With GGA-PBEsol, we obtain for HfFe5 (space group #216) (at 5 GPa) a volume of 12 Å³ per atom. With rev-vdW-DF2, we obtain for h-boron nitride a volume of 9 Å³ per atom. When it is measured, the volume is 9.04 Å³/atom (diffraction). Calculations on TiPt2S2Se4 (space group P3m1) (at 4 GPa) with r2SCAN+D3(BJ)+SOC yield a volume of 19 Å³ per atom. With evGW0@r2SCAN, we obtain for B3 aluminium antimonide (+2.25% shear strain between [110] and [001]) a calculated smallest direct gap of 2.490 eV. In the lab, unstrained AlSb (F-43m) shows a smallest direct gap of 2.22 eV (300 K, optical). Calculations on elemental fluorine (F) (space group #64) (at 3 GPa) with DD-r2SCANH yield a calculated smallest direct gap of 11.80 eV. Calculations on zinc-blende boron monoarsenide (+1.5% uniaxial strain along [001]) with HISS yield a calculated band gap of 2.0 eV. When unstrained BAs (cubic (zinc blende), F-43m) is measured, the band gap is 1.82 eV (single crystal, 300 K, UV-visible absorption). Calculations on ceria (cerium(IV) oxide) (+4.5% shear strain between [001] and [110]) with GGA-PBEsol yield a static dielectric constant of 28. In experiments on unstrained CeO2 (Fm-3m), the static permittivity is 21.2. Calculations on BeZnGe2As4 (space group #121) with r2SCAN meta-GGA yield a lattice constant a of 5.537 Å, a lattice constant c of 10.99 Å, a density of 5.120 g/cm³ and a mean distance to the nearest neighbour of 2.321 Å.